TM run on orthorhombic IrNb (Pmma), zirconium substituting for niobium (site 1 of 2), sublattice concentration 1/12 finished: density of states within about 0.4 eV of the Fermi energy = 0.877 states/eV per atom
rev-vdW-DF2 run on MoReS3Se (P2/m), sheet, 1 layer finished: density of states within about 0.2 eV of the Fermi energy = 0.527 states/eV per atom
SevenNet-0+D3(BJ) (machine-learned potential) run on orthorhombic AgAuBa4O6 (Cmcm) finished: formation energy per atom = -1.96 eV per atom
GGA-PBEsol run on rhombohedral Cd2S6SeZn5 (R3m), neutral zinc vacancy (site 2 of 5), 42-atom supercell (remark: doubtful) finished: total spin moment ms of the cell = 0.182 Bohr magnetons, highest spin moment of any atom = 0.036 Bohr magnetons
AM05 run on scheelite-type calcium molybdate finished: computed lowest direct bandgap = 3.471 eV [experiment: band gap = 4.5 eV (tetragonal scheelite, single crystal, optical absorption)]
vdW-DF run on HfIn2O5, (001)-oriented slab, ca. 11 Å thick, in the ordered crystal's own setting, outermost In sites occupied by V finished: total magnetic moment per atom = 0.25 μB per atom
r2SCAN+D4 run on monoclinic In2STe2 (Cm) finished: computed largest Eg near the Fermi energy = 1.563 eV, computed energy of the lowest unoccupied state relative to the highest occupied state = 1.563 eV
GGA-PBEsol run on rhombohedral AuNi2PtSc4 (R-3m), (10-10)-oriented surface, 6.6-Å-thick slab finished: surface energy = 1.55 J/m²
PBEsol+D3(BJ) run on monoclinic Ag2GeHgSSe3 (Cm), bismuth substituting for germanium, sublattice concentration 1/4 (remark: doubtful: it includes the strain energy of another functional's geometry) finished: substitution energy = 1.09 eV
vdW-DF-cx run on rhombohedral Ag6F8Sr (R-3), neutral fluorine vacancy (7-fold site), 30-atom supercell finished: computed largest Eg near the Fermi energy = 1.104 eV, computed energy of the lowest unoccupied state relative to the highest occupied state = 0.000 eV
HSE06+D3 run on ZrSnS4 (C2/c) finished: mean layer spacing = 6.074 Å
GGA-PBEsol run on orthorhombic CoFe2Ni (Pmmm) finished: unit cell dimension a = 2.475 Å, b = 3.487 Å, c lattice constant = 4.986 Å, crystal density = 8.849 g/cm³, nearest-neighbor distance averaged over all atoms = 2.472 Å, minimum distance between any two atoms = 2.472 Å
GGA-PBEsol run on hexagonal CoIr3 (P-6m2), (11-20)-oriented surface, 6.7-Å-thick slab finished: total magnetic moment per atom = 0.50 μB per atom
BEEF-vdW run on Cu7GaSi2 (I4/mmm), (100) surface, 4.0 Å film (remark: doubtful) finished: E_vac − EF = 4.69 eV
MACE-MPA-0 (machine-learned potential) run on orthorhombic Ba4GeSn11 (Imm2) finished: average volume per atom = 31.9 Å³/atom
SevenNet-l3i5 (machine-learned potential) run on cubic Cr12Ir3Rh (Fm-3) finished: transverse sound velocity vt of the polycrystalline aggregate = 2.378 km/s, ΘD (elastic) = 344.7 K
r²SCAN run on tetragonal Co3Fe6Ni2Pt (P4/mmm), zinc substituting for iron (site 2 of 3), 8.33% Zn-doped finished: density of states within about 0.4 eV of the Fermi energy = 0.647 states/eV per atom, spin polarization near the Fermi level = -59.37 %, total spin moment ms of the cell = 45.84 Bohr magnetons, highest spin moment of any atom = 3.062 Bohr magnetons
r²SCAN run on C40 molybdenum disilicide, beryllium substituting for silicon, sublattice concentration 1/18 finished: substitution energy = -0.07 eV
r2SCAN+SOC run on tetragonal FePd4 (I4/m), (110)-oriented surface, 4.3-Å-thick slab finished: density of states within about 0.2 eV of the Fermi energy = 1.008 states/eV per atom, highest spin moment of any atom = 3.533 Bohr magnetons, largest absolute orbital contribution to an atom's magnetic moment = 0.043 Bohr magnetons
GGA-PBEsol run on TaVMoC2 (R3m), neutral V-on-Mo antisite, 35-atom cell, from the pure elements finished: E_f = -0.61 eV
HSE06+D3(BJ) run on HfSnSSe3 (P3m1), neutral S-on-Se antisite (site 1 of 6), 36-atom cell finished: computed largest Eg near the Fermi energy = 0.936 eV, computed energy of the lowest unoccupied state relative to the highest occupied state = 0.936 eV
SevenNet-l3i5 (machine-learned potential) run on Mn2NiPd (P4/mmm) (remark: doubtful: it relaxed to a cell whose proportions differ from the given one's by over 8%) finished: average volume per atom = 14.0 Å³/atom
TM run on tetragonal Au3GeMg4 (P4/mmm), neutral gold vacancy (next to 6 Au and 8 Mg), 32-atom supercell (remark: doubtful) finished: density of states within about 0.4 eV of the Fermi energy = 0.275 states/eV per atom
HSE run on tetragonal Rh4SbZn3 (I4/mmm), (100)-oriented surface, 8.6-Å-thick slab finished: E_vac − EF = 4.59 eV
r²SCAN run on tetragonal CoMg4 (I4/m), neutral magnesium self-interstitial, 60-atom cell, Co-rich growth conditions (remark: doubtful: the cells may be in different spin or electronic states, so their differences needn't come from the stated change) finished: E_f = 0.22 eV
AM05 run on τ-manganese aluminum (P4/mmm) finished: density of states within about 0.4 eV of the Fermi energy = 0.631 states/eV per atom, spin polarization near the Fermi level = -37.99 %, highest spin moment of any atom = 2.386 Bohr magnetons [experiment: MnAl (τ, P4/mmm): ordered moment = 1.94 μB (for Mn)]
rVV10 run on triclinic In2S2SeSi (P-1) finished: average volume per atom = 27.0 Å³/atom
GGA-PBEsol run on Ge3PO4F3 (P1) finished: unit cell dimension a = 4.565 Å, b = 6.872 Å, c lattice constant = 6.951 Å
SevenNet-l3i5 (machine-learned potential) run on monoclinic NiS4Zr2 (Cm) finished: average volume per atom = 19.5 Å³/atom
HISS run on Cs2Sb (Pnma), (100) surface, 16.0 Å film finished: computed band-gap energy = 0.36 eV
r²SCAN run on monoclinic Al5As7In3P (Cm), zinc substituting for aluminum (site 2 of 5), sublattice concentration 1/15 finished: unit cell dimension a = 7.085 Å, b = 4.094 Å, c lattice constant = 27.12 Å, mean dopant–neighbour distance over the 4 closest atoms = 2.478 Å, ΔV/V (per-atom volumes) = -0.252 %
optPBE-vdW run on HfPdCu (P4/mmm) finished: average volume per atom = 16.3 Å³/atom